First-principles data

With r²SCAN, we obtain for VNi7Ge2 (I4/mmm) a volume of 12 Å³ per atom.
With MACE-MPA-0 (machine-learned potential), we obtain for orthorhombic RbKLi2Cd2Te4 (C222) a volume of 33 Å³ per atom.
With MACE-MPA-0 (machine-learned potential), we obtain for rhombohedral GdNiMg4Ge2 (gadolinium nickel magnesium germanide) (R-3m) a volume of 22 Å³ per atom.
Calculations on Ba2Sr4N3H3 (C2/m) with HSE06 yield a volume of 21 Å³ per atom.
Experimentally, TaCo2 (Fd-3m) has a volume of 12.59 Å³/atom (diffraction). With optPBE-vdW, we obtain for cubic Ta-Co compound TaCo2 (Fd-3m) a volume of 13 Å³ per atom.
With PBEsol, we obtain for Ru2Co2Ni3 (Cmmm) a volume of 11 Å³ per atom.
Calculations on tetragonal Zr-Rh compound Zr8Rh (I4/mmm) with r2SCAN+D3(BJ) yield a volume of 21 Å³ per atom.
With HSE06, we obtain for monoclinic Sc-Pd-Au compound Sc2Pd3Au4 (C2/m) a volume of 17 Å³ per atom.